DFT-r2SCAN predicts that BeGa4P4Se in Pmn2_1 has a formation energy of -0.59 eV per atom.

DFT-r2SCAN predicts that the (130) surface of SrY4O6 in Cmcm has a surface energy of 0.79 J/m².

G0W0@r²SCAN (with r²SCAN's spin-orbit coupling added) gives cubic zirconium pyrovanadate in Pa-3 a calculated least direct gap by G0W0 with spin-orbit coupling of 4.68 eV and a calculated excess of the least direct gap over the band gap by G0W0 with spin-orbit coupling of 0.03 eV.

DFT-r2SCAN gives CaY4Cu4Zn in P4/m a density of 5.55 g/cm³, an energy above competing phases of 30 meV/atom, a cohesive energy of 3.78 eV/atom and a states at Fermi level of 0.64 per eV per atom.

r²SCAN+rVV10 predicts that the alpha-quicksilver (20-25) surface in R-3m has a surface energy of 0.52 J/m².

r²SCAN+rVV10 gives Cs5La6CuSe12 in P321 a shear modulus of 15 GPa and a Young's modulus of 38 GPa.

DFT-r2SCAN predicts that Nb4Al2C3 in P6_3/mmc has a net magnetic moment of 0.00 μB per atom.

DFT-r2SCAN predicts that alpha-AlF3 in R-3c has a density of 3.24 g/cm³, an energy above competing phases of -3833 meV/atom and a cohesive energy of 5.43 eV/atom. Experiment gives it a density of 3.197 g/cm³ (293 K) and a cohesive energy of 5.35 eV per atom (heats of formation).

DFT-r2SCAN predicts that the Zr4As2O13 (31-1) surface in C2 (remark: may be polar) has a surface energy of 0.92 J/m².

DFT-r2SCAN predicts that the (20-21) surface of Ni9Ir2Zn in P-3m1 has a surface energy of 2.02 J/m².

DFT-r2SCAN predicts that Co3In6Te in I4/mmm has a volume of 20.0 Å³ per atom.

DFT-r2SCAN predicts that Pt8Ag14F in P3m1 has a volume of 16.0 Å³ per atom.

DFT-HSE06 predicts that LiGe10MoTe8Se4 in P3m1 has a calculated band gap of 0.59 eV.

r²SCAN+rVV10 gives ordered CdTe0.5Se0.5 in Cmmm a density of 5.42 g/cm³, an energy above competing phases of 57 meV/atom and a cohesive energy of 2.52 eV/atom.

r²SCAN+U+rVV10 gives the (111) face of Cu2O3 (copper sesquioxide) in Fdd2 (remark: may be polar) a surface energy of 1.05 J/m².

DFT-HSE06 gives Cd3SeS2 in Immm a calculated least direct gap of 0.70 eV and a calculated band gap with spin-orbit coupling of 0.70 eV.

DFT-r2SCAN predicts that AcNbO4 in P2/c has a volume of 14.8 Å³ per atom.

BEEF-vdW predicts that Ca6MgCu22 in Fm-3m has a formation energy of -0.13 eV per atom.

DFT-r2SCAN gives LaCu11Ga in C2/m a net magnetic moment of 0.00 μB per atom.

DFT-HSE06 gives Ag3TaTe4 in I-42m a calculated least direct gap of 1.39 eV.

DFT-PBEsol predicts that Mn15FeV4N20 in P4/m (compare: mixture) has a volume in PBEsol of 8.43 Å³ per atom, a formation energy in PBEsol of -0.451 eV per atom and a largest moment on an atom in PBEsol of 2.65 μB.

DFT-HSE06 gives GdAg11AlAs3Se16 in Pm a calculated band gap of 0.83 eV.

r²SCAN+rVV10 gives Pt2Sb3Te in Pc a volume of 23.1 Å³ per atom.

DFT-r2SCAN predicts that YB2C2 in Pbam has a shear modulus of 148 GPa and a Young's modulus of 351 GPa. Experiment gives YB2C2 (P4/mbm) a shear modulus of 87 GPa (polycrystal) and a Young's modulus of 207 GPa (polycrystal).

r²SCAN+rVV10 predicts that Cs3B3Te2Se4 in C2/c has a net magnetic moment of 0.00 μB per atom.

DFT-HSE06 gives BaPdS2 in I4_1/amd a calculated band gap of 1.99 eV.

HSE06, as a correction to r²SCAN+rVV10 gives the columbite-type zinc metavanadate (010) surface an ionisation energy by HSE06 of 9.32 eV and an electron affinity by HSE06 at the most stable face of 5.83 eV.

r²SCAN+rVV10 predicts that CsAg2VSeS3 in Pna2_1 has a volume of 26.8 Å³ per atom.

DFT-r2SCAN predicts that ordered Cs0.5K0.5Sc4Zr3N8 in P2/m has a density of 5.29 g/cm³, an energy above competing phases of 24 meV/atom, a cohesive energy of 6.41 eV/atom and a states at Fermi level of 0.08 per eV per atom.

r²SCAN+rVV10 gives the Rb4AsBr3 (101) surface in P2_1 a surface energy of 0.21 J/m².

DFT-r2SCAN predicts that Zr3CdC2Te in P3m1 has a density of 6.98 g/cm³, a cohesive energy of 5.88 eV/atom and a states at Fermi level of 0.337 per eV per atom.

DFT-HSE06 gives KLiCuPO4 in P1 a volume of 13.8 Å³ per atom.